Lattice constant a, by material and method

Cs2HgO2 (I4/mmm)
- calculated, r2SCAN: 4.426 Å
- calculated, PBEsol: 4.388 Å
- calculated, PBE: 4.542 Å
- lab: 4.35 Å (diffraction)

V5Ge3 (I4/mcm)
- calculated, LDA: 9.384 Å
- calculated, r2SCAN: 9.589 Å
- calculated, PBE0: 9.695 Å
- calculated, PBEsol: 9.47 Å
- calculated, PBE: 9.579 Å
- lab: 9.55 Å (W5Si3 type)
- lab: 9.566 Å (polycrystal, powder X-ray diffraction)

Zr2Ga (I4/mcm)
- calculated, r2SCAN: 6.703 Å
- calculated, PBE0: 6.709 Å
- calculated, PBEsol: 6.623 Å
- calculated, PBE: 6.714 Å
- calculated, LDA: 6.545 Å
- lab: 6.712 Å (CuAl2 type)
- lab: 6.708 Å (diffraction)

CoSnF6 (R-3)
- calculated, HSE06: 5.418 Å
- calculated, r2SCAN: 5.129 Å
- calculated, PBEsol: 5.231 Å
- lab: 5.211 Å
- lab: 5.21 Å (powder, uncertain last digit)

C14 Laves phase TiFe2 (P63/mmc)
- calculated, LDA: 4.587 Å
- calculated, PBE: 4.783 Å
- calculated, PBEsol: 4.635 Å
- lab: 4.779 Å (MgZn2 type)

CsCl-type LiPd (Pm-3m)
- calculated, PBE: 2.991 Å
- calculated, PBEsol: 2.94 Å
- calculated, r2SCAN: 2.959 Å
- lab: 2.977 Å (diffraction)

A-site-ordered perovskite BaLaCo2O6 (P4/mmm)
- calculated, PBE: 3.917 Å
- lab: 3.9 Å (X-ray powder diffraction)

CeIrSi3 (I4mm)
- calculated, PBEsol: 4.194 Å
- calculated, PBE: 4.241 Å
- lab: 4.252 Å
- lab: 4.247 Å (polycrystal, 295 K, powder X-ray diffraction)

YPt5Al2 (I4/mmm)
- calculated, PBEsol: 4.071 Å
- calculated, r2SCAN: 4.092 Å
- lab: 4.075 Å (polycrystal, Guinier powder X-ray diffraction)

Ho3CuSiS7 (P63)
- calculated, PBEsol: 9.764 Å
- lab: 9.814 Å (hexagonal)
- lab: 9.81 Å (hexagonal)

AlB2-type TiB2
- calculated, LDA: 2.994 Å
- calculated, HSE06: 3.014 Å
- calculated, PBEsol: 3.018 Å
- calculated, r2SCAN: 3.025 Å
- calculated, PBE: 3.032 Å
- lab: 3.029 Å (AlB2 type)
- lab: 3.03 Å (AlB2 type)
- lab: 3 Å (hexagonal)

delta-NiIn (Pm-3m)
- calculated, PBE: 3.154 Å
- calculated, r2SCAN: 3.117 Å
- lab: 3.093 Å (CsCl type)
- lab: 3.099 Å (CsCl type)
- lab: 3.06 Å (δ, B2, phase stable above 760 C)
- lab: 3.09 Å (δ, B2, phase stable above 760 C)